DFT results

Calculations on a (111) film of MgCd3 (about 10 Å thick) with GGA-PBE yield a vacuum work function of 3.92 eV.

Calculations on a two-dimensional crystal of ordered W0.8Mo0.2S2 (Cm, monoclinic) (2 layers) with vdW-DF2 yield a calculated lowest direct bandgap of 1.603 eV.

With r²SCAN, we obtain for a neutral vacant O site (site 3 of 4) in sodium indium tungstate (NaInW2O8) (P2, monoclinic) (24-atom cell, from the pure elements) an energy of formation of 4.25 eV.

With GGA-PBE, we obtain for the (11-20) Si2CGe surface (P3m1, trigonal) (5.2 Å film) a mean NN distance of 2.060 angstrom, a slab thickness between the outermost nuclei of 4.801 angstrom and a minimum interatomic distance of 1.737 angstrom.

Calculations on a two-dimensional crystal of tungsten disulfide (WS2) with GGA-PBEsol yield an E_vac − E_CBM of 3.80 eV.

With r²SCAN, we obtain for the (100) WTiO4 surface (I-4m2, tetragonal) (5.8 Å film) (remark: doubtful: it includes the strain energy of another functional's geometry) a surface energy γ of 1.43 J/m^2.

With r²SCAN, we obtain for Heusler TiFe2Sn a near-Fermi-level density of states (DOS, window half-width ≈ 0.4 eV) of 0.272 states/eV per atom.

Calculations on cuprite cuprous oxide with DFT-LDA yield a VRH shear modulus G of 4.79 GPa, a polycrystalline Young's modulus (Hill) of 14.21 GPa, a c11 of 159.3 GPa, a c12 of 141.8 GPa, a c44 of 3.13 GPa and a ν (Hill average) of 0.484. Experiment gives it a shear modulus of 10.3 GPa (single crystal, ultrasonic), a Young's modulus of 30.12 GPa (cuprite), a C11 of 126.1 GPa (cuprite, 293 K), a C12 of 105 GPa, a C44 of 10.9 GPa (cubic) and a Poisson's ratio of 0.453 (Cu2O type, 293 K, Hill average from single-crystal elastic constants, ultrasonic pulse).

Calculations on RhAl3 (Pm-3m, cubic) with DFT-LDA yield a near-Fermi-level density of states (DOS, window half-width ≈ 0.4 eV) of 0.313 states/eV per atom.

With PET-OMat-S (machine-learned potential), we obtain for a neutral vacant Y site in M'-type yttrium tantalate (24-atom cell, from the pure elements) an energy of formation of 14.14 eV.

With GGA-PBEsol, we obtain for a (10-10)-oriented surface of molybdenum mononitride (MoN) (P63/mmc, hexagonal) (4.9 Å film) a vacuum work function of 4.57 eV. In the lab, MoN (phase not stated) shows a work function of 5.33 eV (capacitor top electrode material).

With r²SCAN, we obtain for LaBi2Pb (P4/mmm, tetragonal) a V/N of 31.3 Å³ per atom.

Calculations on the (010) ordered W0.5Mo0.5 surface (Cmmm, orthorhombic) (9.0 Å film) with r²SCAN yield a surface energy γ of 3.29 J/m^2.

With MEAM (force field), we obtain for the (100) D022 VPt3 surface (3.8 Å film) a surface energy γ of 2.53 J/m^2.

With GGA-PBEsol, we obtain for NaLiTaNbS6 (R3, rhombohedral) a calculated E_gap of 0.74 eV.

With r2SCAN+rVV10, we obtain for a two-dimensional crystal of SnHfO3 (R-3, rhombohedral) (1 layer) a mean NN distance of 2.088 angstrom, a thickness excluding van der Waals radii of 4.418 angstrom and an a-axis length of 5.357 angstrom.

With GGA-PBE, we obtain for a neutral vacant Ge site (site 2 of 2) in alpha-germanium nitride (28-atom cell, N-rich) an energy of formation of 8.92 eV.

With DFT-LDA, we obtain for Ga2Al2As3Sb (R3m) (remark: doubtful: it includes the strain energy of another functional's geometry) an E_form of -0.29 eV/atom.

Calculations on the (001) tetragonal germanium dioxide surface (4.4 Å film) with GGA-PBE yield an E_vac − E_CBM of 6.36 eV.

Calculations on Pb at the Al position in GaAlB4N6 (Cm, monoclinic) (1 in 6) with DFT-LDA (remark: doubtful: it includes the strain energy of another functional's geometry) yield a substitution energy of 10.26 eV.

With rev-vdW-DF2, we obtain for Pd substituting for Ni (6-fold site) in Hf4Ni7Ge6 (Im-3m) (14.3% Pd) a near-Fermi-level density of states (DOS, window half-width ≈ 0.4 eV) of 0.728 states/eV per atom.

With r2SCAN+D3(BJ), we obtain for lithium (Li) (Im-3m, cubic) a near-Fermi-level density of states (DOS, window half-width ≈ 0.4 eV) of 0.430 states/eV per atom.

Calculations on a neutral vacant O site (3-fold site) in kyawthuite (bismuth antimonate) (36-atom cell, from the pure elements) with PBE+D3 (remark: doubtful: it includes the strain energy of another functional's geometry) yield an energy of formation of 2.18 eV.

With HSE06@PBE, we obtain for the (100) surface of RbTlO (P4/nmm) (5.1 Å film) a calculated E_gap of 1.96 eV.